Simulation summary

crystal, space group, system, method, remark, result, lab value
BaRhInSn, R3m, -, GGA-PBEsol, -, elastic Debye temperature 198.7 K, -
chalcopyrite cadmium germanium phosphide, "I-42d, No. 122", -, r²SCAN, -, lowest optical phonon at the zone centre (negative if imaginary) 64.75 cm⁻¹; mean lattice thermal conductivity at 300 K 14.35 W/(m K); lattice thermal conductivity across the c axis at 300 K 14.09 W/(m K); lattice thermal conductivity along the c axis at 300 K 14.87 W/(m K); mean lattice thermal conductivity at 300 K with a single isotope of each element 14.91 W/(m K), "thermal conductivity = 11 W/(m K) (300 K), thermal conductivity = 11 W/(m K) (chalcopyrite, 300 K), thermal conductivity = 11 W/(m K) (298 K)"
hexagonal InSiTi6, "P-6m2, No. 187", -, MS2, -, density of states within about 0.2 eV of the Fermi level 0.752 states/eV per atom, -
Heusler Co2GaMn, "Fm-3m, No. 225", +0.8% uniaxial strain parallel to [110], HSE, -, density of states within about 0.2 eV of the Fermi level 0.273 states/eV per atom; spin polarisation near the Fermi level -9.05 %; largest spin moment on one atom 4.003 μB, "unstrained Co2GaMn (L21, Fm-3m): ordered moment = 3 μB (for Mn)"
Ca2Cu3Sn, R-3m, -, r²SCAN, -, volume 19.2 Å³/atom, -
akimotoite (magnesium metasilicate), "R-3, No. 148", +1.5% uniaxial strain parallel to [0001], rigid-ion Morse (force field), -, volume 9.4 Å³/atom, unstrained MgSiO3 (R-3): volume = 8.75 Å³/atom (diffraction)
monoclinic Ag10InSn, "C2/m, No. 12", +1.5% (001) biaxial strain, r²SCAN, -, lowest optical phonon at the zone centre (negative if imaginary) 39.03 cm⁻¹, -
rock salt titanium carbide, -, +1.5% uniaxial strain parallel to [001], MEAM (force field), -, "energy relative to the unstrained cell 3.565 meV/atom; uniaxial stress, positive in tension 6.931 GPa", -
tetragonal Pb2Si, "I-4m2, No. 119", -, PET-OMat-S (machine-learned potential), -, lowest optical phonon at the zone centre (negative if imaginary) 13.65 cm⁻¹, -
tetragonal AgGaSr2, "P4/mmm, No. 123", -, GGA-PBEsol, -, energy of formation -0.29 eV/atom, -
monoclinic Cs2MgPbSSe3, "Cm, No. 8", -, GGA-PBEsol, -, volume 31.6 Å³/atom, -
orthorhombic At3Sc, "Cmcm, No. 63", -, DD-r2SCANH, -, computed smallest direct gap 2.471 eV, -
orthorhombic ordered GaAs0.6Sb0.4, "Imm2, No. 44", -, r²SCAN, -, lowest optical phonon at the zone centre (negative if imaginary) 53.84 cm⁻¹; mean lattice thermal conductivity at 300 K 19.53 W/(m K); mean lattice thermal conductivity at 300 K with a single isotope of each element 19.89 W/(m K), -
cubic Mo2PtTi, "F-43m, No. 216", -, MACE-MPA-0 (machine-learned potential), -, longitudinal speed of sound in a polycrystal 4.952 km/s; transverse speed of sound in a polycrystal 1.793 km/s; elastic Debye temperature 242.6 K, -
TaWMo4, Cmmm, -3% biaxial strain in the (010) plane, HSE, -, computed band gap 0.00 eV, -
tetragonal AlCInZr2, "P4/mmm, No. 123", -, r²SCAN, -, volume 17.4 Å³/atom, -
monoclinic Ca2LaO6Ta, "C2/m, No. 12", -, HSE, -, energy of formation -3.21 eV/atom, -
zinc blende gallium antimonide, "F-43m, No. 216", -, PET-OMat-S+D3(BJ) (machine-learned potential), -, volume 28.8 Å³/atom, -
Zr2Nb2CN3, Cmmm, -, GGA-PBEsol, -, lowest optical phonon at the zone centre (negative if imaginary) 98.95 cm⁻¹, -
cubic GaHgIrRh, "F-43m, No. 216", -, optB86b-vdW, -, density of states within about 0.2 eV of the Fermi level 0.373 states/eV per atom; mean Fermi velocity 6.006 10⁵ m/s, -
tetragonal CdPb4Te5, "I4/mmm, No. 139", -, MACE-MPA-0 (machine-learned potential), -, shear modulus (Hill average) 19.14 GPa; Young's modulus (Hill average) 49.15 GPa; elastic constant C11 60.74 GPa; elastic constant C12 34.26 GPa; elastic constant C13 16.74 GPa; elastic constant C33 84.99 GPa, -
tetragonal Al2MnTe4, "I-42m, No. 121", applied [001]–[110] shear of +3.38%, HISS, -, computed band gap 2.36 eV, -
cubic AuCu4La, "F-43m, No. 216", -, GGA-PBEsol, -, volume 15.4 Å³/atom, -
rock salt magnesium oxide, -, applied [001]–[110] shear of +3%, HSE06+BSE, -, refractive index at 589 nm with excitons 1.849, unstrained MgO (Fm-3m): refractive index = 1.74 (mean index)
rock-salt HfC, Fm-3m, -, GGA-PBEsol, -, energy of formation -1.03 eV/atom, formation enthalpy = -230.1 kJ/mol (298 K)
tetragonal CdGeN2 (cadmium germanium nitride), "I-42d, No. 122", -0.8% (001) biaxial strain, r²SCAN, -, "energy relative to the unstrained cell 0.937 meV/atom; mean in-plane stress, positive in tension -1.363 GPa", -
YPb2, Cmcm, +0.75% biaxial strain in the (100) plane, r²SCAN, -, lowest optical phonon at the zone centre (negative if imaginary) 31.42 cm⁻¹, -
rhombohedral ordered PbSe0.8Te0.2, "R-3m, No. 166", -2% (0001) biaxial strain, r²SCAN, without LO-TO splitting, top optical phonon 153 cm-1, -
Cs5H4F, C2/m, -, GGA-PBEsol, doubtful, mean electron mass 0.59 m_e, -
CdZn3Se2Te2, Pm, -3.6% biaxial strain in the (010) plane, GGA-PBEsol, -, "energy relative to the unstrained cell 20.85 meV/atom; mean in-plane stress, positive in tension -3.498 GPa", -
tetragonal ordered BeZn0.5Hg0.5S2, "P-42m, No. 111", -, PBEsol+U, -, hole mass (harmonic mean over directions) 0.433 m_e, -
orthorhombic ordered CsPbI1.5ClBr0.5, "Amm2, No. 38", -, DFT-LDA, doubtful: it includes the strain energy of another functional's geometry, energy of mixing from Cs2Pb2Cl5Br and Cs2Pb2I5Br in the Amm2 structure 7.200 meV/atom, -